DFT results

Task: estimate the SevenNet-0 (machine-learned potential) result for CoTe in P63/mmc.
Answer: atomic volume 17.5 Å^3/atom

Task: estimate the PBE result for TmFeSb3 in Pbcm.
Answer: atomic volume 22.5 Å^3/atom

Q: What does MACE-MPA-0 (machine-learned potential) give for Hf4ZrC4O in R3m (+1.6% uniaxial strain along [1-100])?
A: The atomic volume is 12.6 Å^3/atom.

In the lab, GeO2 (P42/mnm) shows a volume of 9.23 Å³/atom (diffraction).
Q: What does PBE give for GeO2 in P6422?
A: The atomic volume is 16.9 Å^3/atom.

Q: What does PBEsol give for CFeO2Sr in P4/mmm, No. 123?
A: The atomic volume is 11.5 Å^3/atom.

Task: estimate the LDA result for EuSe4SiZn in Ama2, No. 40 (+1% isotropic strain within the (010) plane).
Answer: atomic volume 23.9 Å^3/atom

Q: What does PBE give for CoGa6Ho2Si4 in R-3m, No. 166?
A: The atomic volume is 19.0 Å^3/atom.

Q: What does PET-OMAD-S (machine-learned potential) give for Ge2Sn in Pnnm, No. 58 (remark: doubtful: it relaxed to a cell whose proportions differ from the given one's by over 8%)?
A: The atomic volume is 23.1 Å^3/atom.

Q: What does PET-OMat-S (machine-learned potential) give for TaNiAl2 in I4/mmm?
A: The atomic volume is 14.9 Å^3/atom.

Experimentally, unstrained As (R-3m) has a volume of 21.53 Å³/atom (diffraction).
Task: estimate the PBE+D3(BJ) result for gray As in R-3m, No. 166 (uniaxial strain ε = -2.4% along [1-100]).
Answer: atomic volume 20.7 Å^3/atom

Task: estimate the PET-MAD-S 1.6 (machine-learned potential) result for Al3As2Sb in P3m1, No. 156 (uniaxial strain ε = +1.5% along [0001]).
Answer: atomic volume 25.3 Å^3/atom

Task: estimate the PBEsol result for HgMg3S2Te2 in P3m1, No. 156.
Answer: atomic volume 28.3 Å^3/atom

Task: estimate the PET-OMat-S (machine-learned potential) result for Pd3Ni3GeSi2 in P-6 (+2.4% biaxial strain in the (0001) plane).
Answer: atomic volume 13.2 Å^3/atom

Q: What does PET-MAD-S 1.6 (machine-learned potential) give for Pb2Sn2Se3S in I4/mmm (at 1 GPa)?
A: The atomic volume is 27.3 Å^3/atom.

Q: What does r2SCAN give for CrReS6 in P4/m, No. 83 (under an applied pressure of 5 GPa)?
A: The atomic volume is 18.6 Å^3/atom.

Q: What does PBEsol give for O4TiW in Cmmm, No. 65?
A: The atomic volume is 10.8 Å^3/atom.

Experiment gives unstrained Al2O3 (C2/m) a volume of 9.37 Å³/atom (diffraction).
Task: estimate the PBEsol result for θ-Al2O3 in C2/m, No. 12 (uniaxial strain ε = +2.4% along [001]).
Answer: atomic volume 9.5 Å^3/atom

In experiments on S2W (R3m), the volume is 17.74 Å³/atom (diffraction).
Q: What does PBEsol give for S2W in P42/mnm, No. 136?
A: The atomic volume is 18.0 Å^3/atom.

In experiments on GeTe (Fm-3m), the volume is 26.81 Å³/atom (diffraction).
Task: estimate the PBEsol result for alpha-GeTe in R3m, No. 160.
Answer: atomic volume 26.0 Å^3/atom

Q: What does MACE-MPA-0 (machine-learned potential) give for BaCaTi2O6 in I-42m?
A: The atomic volume is 12.4 Å^3/atom.

Task: estimate the r2SCAN result for CoNiSi4 in R-3m.
Answer: atomic volume 12.6 Å^3/atom

Q: What does MACE-MPA-0+D3(BJ) (machine-learned potential) give for GaInO6Y2 in P-6m2, No. 187?
A: The atomic volume is 13.5 Å^3/atom.

Task: estimate the LDA result for GePb in P63/mmc, No. 194 (under an applied pressure of 4.5 GPa).
Answer: atomic volume 23.2 Å^3/atom

Task: estimate the Stillinger-Weber (force field) result for CdSeTe3Zn3 in P3m1, No. 156 (under an applied pressure of 3 GPa).
Answer: atomic volume 26.8 Å^3/atom

Q: What does LDA give for CN5V5Zr in P3m1, No. 156?
A: The atomic volume is 8.9 Å^3/atom.

When unstrained TaVO5 (Pnma) is measured, the volume is 16.19 Å³/atom (diffraction).
Q: What does PBEsol give for TaVO5 in Pnma (-2.4% biaxial strain in the (001) plane)?
A: The atomic volume is 16.2 Å^3/atom.

Q: What does PBE give for C3GeSi3Sn in Pm, No. 6 (uniaxial strain ε = +0.75% along [001])?
A: The atomic volume is 14.4 Å^3/atom.

Task: estimate the LDA result for GaN2Sc in Cm, No. 8.
Answer: atomic volume 12.1 Å^3/atom

Task: estimate the PBE result for CGeSn2 in P3m1, No. 156 (uniaxial strain ε = -1% along [0001]).
Answer: atomic volume 22.6 Å^3/atom

Q: What does PBEsol give for Hf3O8Zr in I-42m, No. 121 (+3% isotropic strain within the (100) plane)?
A: The atomic volume is 11.4 Å^3/atom.

Experimentally, unstrained Ni2V (Immm) has a volume of 11.57 Å³/atom (diffraction).
Task: estimate the MACE-MPA-0 (machine-learned potential) result for Pt2Mo-type Ni2V (uniaxial strain ε = -3% along [010]).
Answer: atomic volume 11.5 Å^3/atom

Q: What does MACE-MPA-0 (machine-learned potential) give for GeSi3W2 in Amm2, No. 38 (uniaxial strain ε = +2% along [100])?
A: The atomic volume is 14.1 Å^3/atom.